DFT results

1. Cs2S8O25 in P-1, No. 2: HSE06 calculated lowest direct bandgap 6.86 eV
2. TcAs in P213, No. 198: HSE06 calculated lowest direct bandgap 1.50 eV, calculated band gap with SOC 1.27 eV
3. Se3O4 in P3121, No. 152: HSE06 calculated lowest direct bandgap 2.38 eV, calculated band gap with SOC 2.16 eV
4. La2TiO5 in P21/c, No. 14: HSE06 calculated lowest direct bandgap 5.39 eV, crystal density 5.40 g cm⁻³, energy above the lowest-energy combination of other phases 39 meV per atom [expt.: La2TiO5 (Pnma): density = 5500 kg/m³]
5. Bi4Ge5HO14(BO3) in P1, No. 1: r2SCANh calculated lowest direct bandgap 4.67 eV, crystal density 5.97 g cm⁻³, energy above the lowest-energy combination of other phases 67 meV per atom
6. InAs (indium monoarsenide) in R3m, No. 160: HSE06+D3 calculated lowest direct bandgap 0.64 eV, calculated band gap with SOC 0.51 eV, crystal density 5.77 g cm⁻³, energy above the lowest-energy combination of other phases 7 meV per atom [expt.: InAs (F-43m): band gap = 0.36 eV, density = 5.67 g/cm³; InAs (zincblende, F-43m): band gap = 0.35 eV (300 K)]
7. Ba3Ca4H12BrCl in P-6, No. 174: HSE06 calculated lowest direct bandgap 4.40 eV, calculated band gap with SOC 3.80 eV
8. Ba3MnTa2O9 (barium manganese tantalate) in P-3m1, No. 164: HSE06 calculated lowest direct bandgap 3.57 eV, calculated band gap with SOC 3.39 eV
9. MgZnGeSeBrCl3 in P3m1: r2SCAN calculated lowest direct bandgap 2.79 eV
10. Be7H4Te5 in P1, No. 1: r2SCAN+rVV10 calculated lowest direct bandgap 3.60 eV
11. Cd2TiS4 in I-42m: HSE06+D3 calculated lowest direct bandgap 3.05 eV, calculated band gap with SOC 2.51 eV, crystal density 3.92 g cm⁻³, energy above the lowest-energy combination of other phases 163 meV per atom
12. LiMgSn2Ta3WO16 in P-421m: HSE06 calculated lowest direct bandgap 4.06 eV
13. Cs3Ta2As4O12Cl in R-3, No. 148: r2SCAN calculated lowest direct bandgap 3.87 eV
14. Y2Bi2O7 in C2221, No. 20: HSE06 calculated lowest direct bandgap 2.28 eV, calculated band gap with SOC 2.28 eV
15. KY3H2F8 in F-43m, No. 216: HSE06 calculated lowest direct bandgap 6.72 eV, crystal density 3.99 g cm⁻³
16. CaMo2S3 in P-1, No. 2: r2SCAN calculated lowest direct bandgap 1.28 eV
17. LiSbO3 (lithium metaantimonate) in R3c, No. 161: HSE06 calculated lowest direct bandgap 3.92 eV
18. TaAsO4 in I-4: HSE06 calculated lowest direct bandgap 4.92 eV, calculated band gap with SOC 4.85 eV
19. RbBiO3 in R-3, No. 148: HSE06 calculated lowest direct bandgap 2.82 eV, calculated band gap with SOC 2.69 eV, crystal density 6.21 g cm⁻³, energy above the lowest-energy combination of other phases -17 meV per atom
20. Ca4Al6O12S in I-43m: HSE06 calculated lowest direct bandgap 4.95 eV
21. LiLa2NbO6 in P21/c, No. 14: HSE06 calculated lowest direct bandgap 5.16 eV, calculated band gap with SOC 5.08 eV
22. Na3VSe4 in Pnma, No. 62: HSE06 calculated lowest direct bandgap 1.73 eV
23. SrAgCuSiSe4 in I-4, No. 82: HSE06+D3 calculated lowest direct bandgap 1.77 eV, calculated band gap with SOC 1.39 eV, crystal density 5.54 g cm⁻³, energy above the lowest-energy combination of other phases 4 meV per atom
24. Mg2TeSe in R3m, No. 160: HSEsol calculated lowest direct bandgap 2.55 eV, calculated band gap with SOC 2.26 eV, crystal density 3.62 g cm⁻³, energy above the lowest-energy combination of other phases 41 meV per atom
25. SrNdGaO4 in Aem2, No. 39: HSE06 (remark: 4f levels left out) calculated lowest direct bandgap 5.15 eV, calculated band gap with SOC 5.13 eV
26. wolframite-type scandium orthoniobate: HSE06 calculated lowest direct bandgap 5.22 eV, calculated band gap with SOC 5.20 eV, crystal density 4.83 g cm⁻³, energy above the lowest-energy combination of other phases -51 meV per atom [expt.: band gap = 4.8 eV (monoclinic wolframite-type, powder, UV-vis diffuse reflectance)]
27. Ba3Tl2P4 in C2/c, No. 15: HSE06 calculated lowest direct bandgap 1.26 eV, calculated band gap with SOC 1.25 eV
28. C2H6ON2 in P21/c: HSE06 calculated lowest direct bandgap 6.76 eV
29. Ac3O4 in P-31m: r2SCAN calculated lowest direct bandgap 1.16 eV, calculated band gap with SOC 0.65 eV
30. HgIn2SiSe4S2 in P-4, No. 81: HSE06 calculated lowest direct bandgap 1.79 eV, calculated band gap with SOC 1.62 eV
31. Ba3AgWO6F in P21, No. 4: HSE06 calculated lowest direct bandgap 3.71 eV, calculated band gap with SOC 3.59 eV
32. Na4Li2PtAs4 in P4/mnc, No. 128: HSE06 calculated lowest direct bandgap 0.73 eV